First-principles data

Formula	Symmetry	System	Functional	Remark	Result	measured
AlScN₂	P4/mmm, tetragonal	-	PBE	-	calculated band gap 0.65 eV	-
ZnHgSeTe	P3m1, trigonal	neutral interstitial Hg, relative to the pure elements, supercell of 36 atoms	PBEsol	-	formation energy E_f 1.41 eV	-
AgAl	P4/mmm, tetragonal	-	PBE	-	density of states within about 0.4 eV of the Fermi energy 0.314 states/eV per atom	-
Ga₅P₂As₃	Imm2, orthorhombic	(100) surface, 5.9 Å thick	HSE06@PBE	-	calculated band gap 0.94 eV	bulk GaAs0.6P0.4 (alloy, F-43m): band gap = 1.91 eV (300 K)
MgSr₂B₂S₆	C2/m, monoclinic	(100) surface, 9.7 Å thick	r²SCAN+SOC	doubtful: it includes the strain energy of another functional's geometry	γ_surf 0.49 J/m^2	-
RbCs₃Br₂I₂	R-3m, rhombohedral	-	PBEsol	-	lattice parameter a 5.161 Å; c 51.07 Å; theoretical density 3.797 g/cc; average nearest-neighbor distance 3.629 Å; minimum distance between any two atoms 3.491 Å	-
ZrTaSnSe6	-	sheet	PBEsol	doubtful: it includes the strain energy of another functional's geometry	formation energy from the elements -0.77 eV/atom	-
NiCu2	Fm-3m	-	r2SCAN	doubtful: it includes the strain energy of another functional's geometry	formation energy from the elements 0.49 eV/atom	-
SnGeSeTe	Pm, monoclinic	free-standing 2D crystal, thickness of 3 layers	rev-vdW-DF2	-	cleaving energy 0.45 J/m^2	-
La₄Li₄Si₅Ge	Cm, monoclinic	-	PBEsol	-	enthalpy of mixing ΔH_mix from the Cmcm end members Li₂La₂Ge₃ and Li₂La₂Si₃ 8.163 meV/atom	-
InGaSe2	Cm	sheet, 3 layers	HSE06@PBE	-	calculated Eg^dir 2.241 eV	-
cubic PbCsF₃	-	-	PBEsol	-	average volume per atom 22.2 Å3/atom	volume = 22.12 Å³/atom (diffraction)
W4SSe7	P3m1	neutral Se vacancy (site 4 of 7), 36-atom cell	PBE+D3(BJ)	-	calculated maximum gap around the Fermi energy 0.782 eV; calculated HOMO-LUMO energy gap ΔEHL 0.782 eV	-
α-CdSO₄	-	(100) surface, 9.9 Å thick	PBE+D3(BJ)	-	conduction band minimum below the vacuum level 4.64 eV	-
cubic LuH₂	-	(111) surface, 14.5 Å thick	PBE	-	slab thickness between the outermost nuclei 13.29 Å; minimum distance between any two atoms 2.089 Å	-
Ni₃Cu₃Se₅S	P3m1, trigonal	-	SevenNet-l3i5 (machine-learned potential)	-	c44 6.70 GPa; ω_max(Γ) of the simulation cell 261.2 1/cm	-